{"compound": "LiCuO2", "space_group": "C2/m", "method": "r²SCAN", "density ρ [g/cm3]": 4.58, "energy relative to the most stable decomposition products [meV atom⁻¹]": 26, "atomisation energy per atom [eV per atom]": 4.04}
{"compound": "K2NaAu3Bi2", "space_group": "R3m", "method": "r2SCAN+rVV10", "net magnetic moment μ [μB per atom]": 0.00}
{"compound": "LaCo2", "space_group": "P6/mmm", "method": "GGA-PBE", "bulk elastic modulus [GPa]": 88}
{"compound": "KCu4S3", "space_group": "P4/mmm", "method": "r²SCAN", "enthalpy of formation [eV per atom]": -0.52}
{"compound": "Bi2CoFeO6", "space_group": "I4mm", "method": "HSE", "Eg^HSE06 [eV]": 2.76}
{"compound": "BaAg2C3S2", "space_group": "R-3m", "method": "r2SCAN+rVV10", "net magnetic moment μ [μB per atom]": 0.00}
{"compound": "MnF4 (manganese tetrafluoride)", "space_group": "I4/mmm", "method": "r2SCAN+U", "net magnetic moment μ [μB per atom]": 0.00}
{"compound": "MnHfN2", "space_group": "P3m1", "method": "r²SCAN", "energy lowering from the most stable collinear to a spiral spin structure [meV per magnetic atom]": 27, "spin rotation per unit length along the spiral propagation direction [° per nm]": 742, "real-space periodicity of the spiral magnetic order [Å]": 5, "deviation from collinearity of the nearest mutually rotated spins in the spin spiral [deg]": 60}
{"compound": "Hf3P2", "space_group": "Pnma", "method": "r²SCAN", "theoretical electronic band gap [eV]": 0.00}
{"compound": "Tl3BS3", "space_group": "C2/c", "method": "r2SCAN, on the structure from r2SCAN", "optical relative permittivity at the r²SCAN level": 6.56}
{"compound": "GdHSe2", "space_group": "Cmc21", "method": "r2SCAN+rVV10", "max. atomic moment [μ_B]": 6.98, "magnetisation μ0M [T]": 0.00, "energy change from FM to the most stable non-FM ordering [meV per magnetic atom]": -4}
{"compound": "Ac6PtI10", "space_group": "P-1", "method": "r2SCAN+rVV10", "net magnetic moment μ [μB per atom]": 0.00}
{"compound": "PdGeSe", "space_group": "Pca21", "method": "r²SCAN", "net magnetic moment μ [μB per atom]": 0.00}
{"compound": "CsHgF", "space_group": "P4/nmm", "method": "r2SCAN+rVV10", "density ρ [g/cm3]": 6.97, "atomisation energy per atom [eV per atom]": 2.66}
{"compound": "Y4Te3S4", "space_group": "C2/m", "method": "HSEsol", "net magnetic moment μ [μB per atom]": 0.00}
{"compound": "CaGe2 (calcium digermanide)", "space_group": "I41/amd", "method": "r²SCAN", "net magnetic moment μ [μB per atom]": 0.00}
{"compound": "RbMnI3", "space_group": "Cc", "method": "r²SCAN", "enthalpy of formation [eV per atom]": -1.18}
{"compound": "RbK3Pd2C4", "space_group": "P3m1", "system": "temperature: 800", "method": "PET-MAD, by classical dynamics at 300 K", "αL(300 K) from MD with a universal MLIP [ppm/K]": 22.6}
{"compound": "Ba3Au4Se4F2", "space_group": "I-42m", "method": "r2SCAN+rVV10", "density ρ [g/cm3]": 8.14, "atomisation energy per atom [eV per atom]": 4.40}
{"compound": "Cs4FeS2I2", "space_group": "Cmmm", "method": "r2SCAN+rVV10", "enthalpy of formation [eV per atom]": -1.39}
{"compound": "Mn2CrHf2N5", "space_group": "R-3m", "method": "r2SCAN+rVV10", "net magnetic moment μ [μB per atom]": 0.00}
{"compound": "LiMnTiBr6", "space_group": "P-1", "method": "r2SCAN+U+rVV10", "V/N [Å³ per atom]": 26.2}
{"compound": "LiCaP", "space_group": "Pnma", "method": "LAK", "V/N [Å³ per atom]": 19.0}
{"compound": "K2LiVF6", "space_group": "Fm-3m", "method": "r2SCAN+U", "V/N [Å³ per atom]": 12.8}
{"compound": "Rb4CoO2F3", "space_group": "P21", "method": "r²SCAN", "theoretical smallest direct band-gap energy Eg,dir [eV]": 1.52}
{"compound": "BPO4", "space_group": "C2221", "method": "r²SCAN", "density ρ [g/cm3]": 2.86, "atomisation energy per atom [eV per atom]": 5.95, "observed": "BPO4 (tetragonal, I-4): density = 2.804 g/cm³ (X-ray density, grown by chemical transport)"}
{"compound": "thortveitite-type zinc pyrovanadate", "method": "r2SCAN+rVV10", "density ρ [g/cm3]": 4.36, "energy relative to the most stable decomposition products [meV atom⁻¹]": 14, "atomisation energy per atom [eV per atom]": 5.27}
{"compound": "LiAlSi2O6", "space_group": "C222", "method": "r2SCAN+rVV10", "density ρ [g/cm3]": 2.39, "energy relative to the most stable decomposition products [meV atom⁻¹]": 30, "atomisation energy per atom [eV per atom]": 6.26, "observed": "LiAlSi2O6 (spodumene, C2/c): density = 3.2 g/cm³ (specific gravity of mineral)"}
{"compound": "UTaN2", "space_group": "P-6m2", "method": "r²SCAN", "V/N [Å³ per atom]": 12.5}
{"compound": "Zn3Ni3Co2Se8", "space_group": "P-4", "method": "r²SCAN", "enthalpy of formation [eV per atom]": -0.44}
{"compound": "Ca2BN2Cl", "space_group": "Pnma", "method": "GGA-PBEsol", "theoretical electronic band gap [eV]": 3.38, "observed": "band gap = 3.99 eV (powder, diffuse reflectance)"}
{"compound": "In2TiBr6", "space_group": "Fm-3m", "method": "r2SCAN+rVV10", "V/N [Å³ per atom]": 29.5}